Simulation summary

According to DFT (PBE), the (11-20) surface of CaGeSi (space group R3m) (9.8 Å film) has a CBM depth below vacuum of 3.13 eV. According to DFT (PBE), the (0001) facet of ilmenite-type SnCdO3 (film 20.0 angstroms in thickness) has a CBM depth below vacuum of 4.94 eV. According to RPBE, the (100) surface of KAg2SbTe4 (space group I-42m) (7.3 Å film) has a CBM depth below vacuum of 3.50 eV. According to DFT (PBE), the (010) surface of Mg2CdHgTe4 (space group Cm) (4.7 Å film) has a CBM depth below vacuum of 3.52 eV. According to DFT (PBE), the (0001) facet of β-Si3N4 (space group #176) (film 7.3 angstroms in thickness) has a CBM depth below vacuum of 3.95 eV. When Si3N4 (amorphous) is measured, the electron affinity is 2.1 eV. According to DFT-LDA, the (111) surface of vacancy-ordered double perovskite Rb2TiCl6 (space group Fm-3m) (11.8 Å film) has a CBM depth below vacuum of 4.78 eV. At the PBE+D3(BJ) level, a two-dimensional crystal of Sn2MgO3 (space group #36) (2 layers thick) shows a CBM depth below vacuum of 3.72 eV. According to DFT-LDA, the (110) surface of MgO (space group Fm-3m) (19.3 Å film) has a CBM depth below vacuum of 2.87 eV. When MgO (Fm-3m) is measured, the electron affinity is 1 eV. According to HSE06@PBE, the (100) surface of B3N2P (space group Imm2) (8.3 Å film) has a CBM depth below vacuum of 3.86 eV. According to PBE+D3(BJ), the (11-20) facet of Al5P3As2 (space group #160) (film 4.0 angstroms in thickness) has a CBM depth below vacuum of 3.74 eV. According to r2SCAN meta-GGA, the (001) facet of Sc2YN3 (space group #71) (film 9.8 angstroms in thickness) has a CBM depth below vacuum of 3.22 eV. At the DFT-LDA level, a two-dimensional crystal of WSeS (remark: doubtful) shows a CBM depth below vacuum of 3.90 eV. At the HSE06@PBE level, the Sb_Te defect in a sheet of InTeI (with 12.5% antimony) (remark: doubtful) shows a CBM depth below vacuum of 5.37 eV. According to DFT-LDA, the (0001) facet of α-quartz SiO2 (film 9.1 angstroms in thickness) has a CBM depth below vacuum of 5.11 eV. In the lab, SiO2 (amorphous) shows an electron affinity of 0.9 eV (300 K, approximate). According to PBE0@PBE, the (11-20) facet of BaSb2O6 (space group #162) (film 10.8 angstroms in thickness) has a CBM depth below vacuum of 4.12 eV. At the DFT (PBE) level, the (001) facet of TaLuO4 (space group #13) (film 10.5 angstroms in thickness) shows a CBM depth below vacuum of 3.05 eV. At the WC level, the (11-20) facet of Mg2SrN2 (space group #164) (film 7.3 angstroms in thickness) shows a CBM depth below vacuum of 2.71 eV. According to DFT (PBE), a two-dimensional crystal of PtSiSe2TeS (space group #8) (2 layers thick) (remark: doubtful) has a CBM depth below vacuum of 5.28 eV. At the HSE06@PBE level, a two-dimensional crystal of GaIn5Se4S2 (space group #8) (1 layer thick) (remark: doubtful) shows a CBM depth below vacuum of 4.13 eV. According to r²SCAN+D4, a sheet of epsilon-GaTe (space group P-6m2) (1 layer) has a CBM depth below vacuum of 3.74 eV. At the BLYP level, the (11-20) facet of CdLi4P2 (space group #166) (film 8.7 angstroms in thickness) shows a CBM depth below vacuum of 2.54 eV. According to DFT-LDA, the (001) facet of molybdomenite (PbSeO3) (film 19.2 angstroms in thickness) (remark: doubtful: the cells may differ in a second way, such as a distortion that only some of them made, so their differences needn't come from the stated change) has a CBM depth below vacuum of 3.02 eV. According to DFT-LDA, a two-dimensional crystal of WSeTe (space group #160) (2 layers thick) (remark: doubtful) has a CBM depth below vacuum of 3.32 eV. At the HSE06 hybrid DFT level, the (11-20) facet of GaInSbAs (space group #156) (film 6.6 angstroms in thickness) shows a CBM depth below vacuum of 4.12 eV. At the HSE06@PBE level, the (001) facet of rock-salt RbF (space group #225) (film 11.2 angstroms in thickness) shows a CBM depth below vacuum of 0.67 eV. At the DFT-LDA level, the (100) surface of In2AlSb3 (space group I-4m2) (4.6 Å film) shows a CBM depth below vacuum of 3.87 eV. At the LAK level, the (11-20) facet of BiSb (space group #160) (film 4.5 angstroms in thickness) shows a CBM depth below vacuum of 4.29 eV. At the DFT (PBEsol) level, the (100) facet of TiZrSr2O6 (space group #87) (film 11.2 angstroms in thickness) shows a CBM depth below vacuum of 3.20 eV. According to DFT (PBE), the (110) facet of B1 NaBr (film 10.6 angstroms in thickness) has a CBM depth below vacuum of 2.37 eV. As measured, NaBr (Fm-3m) has an electron affinity of 0.4 eV (experimental parameter quoted from the review by Poole et al.). According to PBE0@PBE, a two-dimensional crystal of SnPbO2 (space group #74) (2 layers thick) has a CBM depth below vacuum of 2.36 eV. According to HSE06 hybrid DFT, a two-dimensional crystal of MnCl3 (space group #153) (1 layer thick) (remark: not the ground state) has a CBM depth below vacuum of 6.26 eV. At the DFT-LDA level, the (010) facet of Al4PAsSb2 (space group #8) (film 10.4 angstroms in thickness) shows a CBM depth below vacuum of 4.50 eV.